Q: What does PET-MAD-S 1.6 (machine-learned potential) give for Zr2Si3CGe4 [R3m]?
A: The frequency of the lowest Γ-point optical mode (negative values denote imaginary frequencies) is -41.65 cm^-1.

Task: estimate the DFT-LDA result for Al3As2Sb [P3m1] (-0.5% biaxial strain in the (0001) plane).
Answer: cell volume per atom 24.1 Å³ per atom

Q: What does DFT (PBEsol) give for SnHfCd4O8 [P2/m] (+0.5% biaxial strain in the (010) plane) (remark: doubtful)?
A: The directionally averaged hole effective mass (harmonic mean) is 1.649 m₀.

Q: What does DFT (PBE) give for CaLa4HgSe8 [I-4]?
A: The ΔHf is -1.71 eV/atom.

Q: What does PET-OMat-S (machine-learned potential) give for ordered PbS0.5Te0.5 [P3m1]?
A: The cell volume per atom is 39.6 Å³ per atom.

Task: estimate the DFT (PBE) result for Ru2PbBaO6 [Imm2].
Answer: average DOS within approximately ±0.2 eV of the Fermi level 0.411 states/eV per atom, spin polarization near the Fermi level -35.06 % and largest single-site spin moment (m_max) 1.029 Bohr magnetons

Q: What does HSE06 hybrid DFT give for SnTeO5 [Pnma]?
A: The computed electronic band gap is 0.81 eV.

Q: What does SevenNet-l3i5 (machine-learned potential) give for ScSbO4 [I-4]?
A: The cell volume per atom is 27.2 Å³ per atom.

Task: estimate the optB88-vdW result for GeSi2C3 [P3m1].
Answer: computed Eg (direct) 3.250 eV

Task: estimate the DFT (PBEsol) result for a two-dimensional structure of GeBi2Te4 (+1.6% biaxial strain in its plane).
Answer: mean nearest-neighbour (NN) spacing 3.015 Å, vertical height h between the lowest and highest atoms 10.95 Å, shortest center-to-vertex distance in the Bi coordination polyhedron 3.040 Å and longest Bi bond length in the first coordination shell 3.233 Å

Q: What does r2SCAN+D3(BJ) give for Zr2Hf3S5Te5 [P3m1] (+1.5% biaxial strain in the (0001) plane)?
A: The cell length a is 3.847 Å, the unit cell dimension c is 31.56 Å, the D_calc is 6.224 g/cm^3, the mean nearest-neighbour (NN) spacing is 2.693 Å, the shortest center-to-vertex distance in the Te coordination polyhedron is 2.855 Å and the longest Te bond length in the first coordination shell is 2.916 Å.

Q: What does PET-OMAD-S (machine-learned potential) give for Hf2Ti3N5 [R-3m] (-1% uniaxial strain along [0001])?
A: The cell volume per atom is 10.1 Å³ per atom.

Q: What does DFT (PBEsol) give for B1 AgCl?
A: The Voigt-Reuss-Hill Poisson ratio ν_VRH is 0.434, the polycrystalline P-wave velocity is 3.367 km/s, the transverse sound velocity vt of the polycrystalline aggregate is 1.150 km/s and the elastic-constant Debye temperature TD is 142.9 K.
Experiment gives it a Poisson's ratio of 0.41 (cerargyrite), a longitudinal speed of sound of 3.114 km/s (rock salt, 295 K, Hill average of single-crystal elastic constants, ultrasonic pulse), a transverse speed of sound of 1.206 km/s (rock salt, 300 K, Hill average of single-crystal constants, ultrasonic pulse) and a Debye temperature of 183 K.

Q: What does r2SCAN meta-GGA give for MgZn3O4 [Pmm2] (+0.8% uniaxial strain along [100])?
A: The computed electronic band gap is 1.72 eV.
Experimentally, Mg0.25Zn0.75O (alloy, wurtzite, P63mc) has a band gap of 3.8 eV (film, 300 K, optical absorption).

Task: estimate the GW (G0W0 from PBE) result for TiMgO3 [Pm-3m].
Answer: computed Eg (direct) 2.879 eV
In experiments on TiMgO3 (geikielite, R-3), the band gap is 3.7 eV.

Task: estimate the PET-OMAD-S (machine-learned potential) result for a two-dimensional structure of Sb2Se3 (remark: without LO-TO splitting).
Answer: highest optical phonon frequency at Γ 211 cm^-1

Task: estimate the DFT (PBE) result for AlGa5N6 [P31m] (+0.75% biaxial strain in the (0001) plane).
Answer: perpendicular strain ε⊥ along the (0001) normal -0.342 %

Task: estimate the DFT (PBEsol) result for Ta2HfV2C5 [Immm] (-0.8% biaxial strain in the (010) plane) (remark: doubtful: the k-mesh, or the interpolation on it, may be too coarse).
Answer: average DOS within approximately ±0.2 eV of the Fermi level 0.370 states/eV per atom

Task: estimate the PET-MAD-S 1.6 (machine-learned potential) result for MoPdS4 [Imma].
Answer: ΔHf -0.44 eV/atom

Task: estimate the DFT (PBEsol) result for CrMnY2O6 [P-6m2].
Answer: ΔHf -2.68 eV/atom

Q: What does LAK give for Ga2AlBP4 [Cm]?
A: The computed Eg (direct) is 1.687 eV.

Task: estimate the PBE+D3(BJ) result for MoHfS4 [Cm].
Answer: ΔHf -1.14 eV/atom

Task: estimate the MACE-MPA-0 (machine-learned potential) result for SnHfSr2O6 [I4/m].
Answer: ΔE (vs. P4/mmm phase) -43.42 meV/atom

Q: What does r2SCAN meta-GGA give for a two-dimensional structure of NiO (+0.75% biaxial strain in its plane)?
A: The total magnetic moment per atom is 0.69 μB per atom.

Q: What does DFT (PBEsol) give for NaPAsI [P4mm]?
A: The cell volume per atom is 29.0 Å³ per atom.

Q: What does PET-OMat-S (machine-learned potential) give for NiCoGe [P3m1]?
A: The cell volume per atom is 11.7 Å³ per atom.

Task: estimate the DFT-LDA result for AlSc5N6 [C2/m] (+0.75% uniaxial strain along [100]) (remark: doubtful: the gap is so narrow that the bands may be crossed or inverted).
Answer: computed Eg (direct) 0.589 eV

Task: estimate the DFT (PBEsol) result for BaPbZr2O6 [Pmm2] (-0.5% uniaxial strain along [001]).
Answer: longest Zr bond length in the first coordination shell 2.171 Å and ⟨ε⊥⟩ 0.130 %

Task: estimate the HSE06 hybrid DFT result for In2PAs [P-4m2].
Answer: computed electronic band gap 0.43 eV

Q: What does r2SCAN+rVV10 give for WGe2 [I4/mmm]?
A: The computed electronic band gap is 0.00 eV.

Q: What does DFT (PBE) give for Ag3Ca3P2Sb [P-6] (on the lattice of Ca3Ag3P2As)?
A: The mean nearest-neighbour (NN) spacing is 2.775 Å and the average of the 9 shortest interatomic distances from the Sb site is 2.999 Å.

Q: What does DFT (PBE) give for Ge2Bi2S2Te3 [Cm]?
A: The directionally averaged hole effective mass (harmonic mean) is 0.492 m₀.